{"formula": "LiNbO3-type LiTaO3", "xc": "DFT-PBEsol", "remark": "doubtful", "hole eff. mass (directional harmonic avg.) [mₑ]": 1.861}
{"formula": "TiTaWVC2", "sg": "Pm", "case": "2/2 superlattice", "xc": "DFT-r2SCAN", "E_form [eV per atom]": -0.57}
{"formula": "Ta3Nb3As2P4", "sg": "Imm2", "case": "1/1 superlattice", "xc": "DFT-PBEsol", "remark": "doubtful: it includes the strain energy of another functional's geometry", "E_form [eV per atom]": -0.93}
{"formula": "BaSrCuO2Br", "sg": "R3m", "case": "1 + 1 superlattice", "xc": "PBE+D3(BJ)", "remark": "doubtful", "hole eff. mass (directional harmonic avg.) [mₑ]": 7.090}
{"formula": "ordered K0.5Li0.5Ta0.5Nb0.5O3", "sg": "R3", "case": "1/1 superlattice", "xc": "DFT-PBEsol", "volume [Å³/atom]": 12.4}
{"formula": "ordered In0.5Ga0.5S", "case": "2D form, 180°-twisted bilayer, S-on-In stacking", "xc": "r²SCAN+D3(BJ)", "a [Å]": 3.711, "mean NN distance [Å]": 2.429, "geometric thickness (center to center of the outermost atoms) [Å]": 12.95, "spacing d between monolayer centers in the bilayer [Å]": 8.057}
{"formula": "tetragonal MoSi2", "xc": "DFT-PBEsol", "electronic density of states near the Fermi level (within about 0.4 eV) [states/eV per atom]": 0.122}
{"formula": "CdI2", "case": "2D form", "xc": "DFT-HSE06", "E_vac − E_CBM [eV]": 3.74}
{"formula": "NbS2", "case": "2D form, bilayer, 180° twist, S above a hollow site", "xc": "PBE+D3(BJ)", "electronic density of states near the Fermi level (within about 0.2 eV) [states/eV per atom]": 0.831, "binding energy per unit area between the two layers [J/m²]": 0.565}
{"formula": "MoTe2", "case": "2D form, bilayer, one layer rotated by 180°, Te directly above Te", "xc": "r²SCAN+rVV10", "E_vac − E_CBM [eV]": 3.91}
{"formula": "ordered Hg0.5Zn0.5Se0.5Te0.5", "sg": "Pmm2", "xc": "DFT-PBE", "volume [Å³/atom]": 30.0}
{"formula": "Y2PtAuZn2", "sg": "P4mm", "case": "1/1 superlattice", "xc": "PW91", "electronic density of states near the Fermi level (within about 0.4 eV) [states/eV per atom]": 0.414}
{"formula": "SnGeSi4", "sg": "I-4m2", "case": "1/1 superlattice", "xc": "vdW-DF", "bulk modulus [GPa]": 61}
{"formula": "RuRhCoNi", "sg": "Pm", "case": "1/1 superlattice", "xc": "DFT-PBEsol", "mean interatomic distance between cobalt and its 12 nearest neighbouring atoms [Å]": 2.553, "mean interatomic distance between nickel and its 12 nearest neighbouring atoms [Å]": 2.555}
{"formula": "CdCl2", "case": "2D form, 180°-twisted bilayer, Cl-on-Cd stacking", "xc": "PBE+D3(BJ)", "a [Å]": 3.847, "mean NN distance [Å]": 2.657, "geometric thickness (center to center of the outermost atoms) [Å]": 8.830, "spacing d between monolayer centers in the bilayer [Å]": 5.910}
{"formula": "cubic perovskite MgRbF3", "sg": "Pm-3m", "xc": "PET-MAD-S 1.6+D3(BJ) (machine-learned potential)", "E_form [eV per atom]": -3.61}
{"formula": "PtSe2", "case": "sheet, two layers, parallel, Se over a deeper Se", "xc": "DFT (LDA)", "binding energy per unit area between the two layers [J/m²]": 0.333}
{"formula": "Pb2CGe", "sg": "R3m", "xc": "DFT-PBEsol", "E_form [eV per atom]": 1.01}
{"formula": "TiNbCN", "sg": "P3m1", "xc": "r²SCAN+rVV10", "electronic density of states near the Fermi level (within about 0.4 eV) [states/eV per atom]": 0.266}
{"formula": "ordered Al0.5Ga0.5Sb0.25As0.75", "sg": "P3m1", "case": "2/2 superlattice", "xc": "DFT-r2SCAN", "E_form [eV per atom]": -0.44}
{"formula": "ordered Mg0.25Cd0.25Zn0.5Te", "sg": "P3m1", "case": "1/1 superlattice", "xc": "DFT-PBEsol", "density [g/cm^3]": 5.272, "mean NN distance [Å]": 2.671, "a [Å]": 4.403, "c lattice constant [Å]": 14.60, "mean interatomic distance between cadmium and its 4 nearest neighbouring atoms [Å]": 2.769, "mean interatomic distance between magnesium and its 4 nearest neighbouring atoms [Å]": 2.757}
{"formula": "GaS", "case": "2D form, bilayer, 180° twist, S above a hollow site", "xc": "DFT (LDA)", "ionization potential (IP) [eV]": 6.10}
{"formula": "In2AlGaP2As2", "sg": "Pm", "case": "3 + 3 superlattice", "xc": "MS2", "calculated energy gap [eV]": 0.78}
{"formula": "ZrSeTe", "case": "2D form, bilayer, 180° twist, Te above a hollow site", "xc": "DFT (LDA)", "remark": "doubtful: the smearing may have much effect on the result", "ionization potential (IP) [eV]": 5.65}
{"formula": "NaCl-type GdN", "xc": "DFT-PBEsol", "electronic density of states near the Fermi level (within about 0.4 eV) [states/eV per atom]": 0.079, "spin polarization ratio near the Fermi energy [%]": 61.50, "highest spin magnetic moment among all atomic sites [μB]": 6.810, "expt.": "GdN (Fm-3m): ordered moment = 7 μB (film, 79.4 nm, for Gd, SQUID saturation magnetisation)"}
{"formula": "HfZrW2C2", "sg": "P3m1", "case": "1 + 1 superlattice", "xc": "PET-MAD-S 1.6 (machine-learned potential)", "volume [Å³/atom]": 14.0}
{"formula": "LaYCF", "sg": "R3m", "case": "1/1 superlattice", "xc": "optB88-vdW", "volume [Å³/atom]": 17.9}
{"formula": "CsLuS2", "sg": "R-3m", "xc": "DFT-r2SCAN", "a [Å]": 4.004, "c lattice constant [Å]": 24.12, "density [g/cm^3]": 5.533, "mean NN distance [Å]": 2.908, "mean interatomic distance between sulfur and its 3 nearest neighbouring atoms [Å]": 2.722, "expt.": "a = 3.98, c = 23.91 Å"}
{"formula": "fcc Au", "xc": "EAM (force field)", "volume [Å³/atom]": 17.9, "expt.": "volume = 16.88 Å³/atom (293 K, diffraction)"}
{"formula": "Cd2AsBr", "case": "2D form, parallel bilayer, Cd-on-Cd stacking", "xc": "PBE+D3(BJ)", "a [Å]": 4.462, "mean NN distance [Å]": 2.644, "geometric thickness (center to center of the outermost atoms) [Å]": 10.71, "spacing d between monolayer centers in the bilayer [Å]": 6.858}
{"formula": "Cd3SSeTe", "sg": "Cm", "xc": "DFT-PBE", "E_form [eV per atom]": -0.55}
{"formula": "BiSbSTe2", "case": "sheet, two layers, turned 180°, Te over Te", "xc": "PBE+D3(BJ)", "binding energy per unit area between the two layers [J/m²]": 0.241}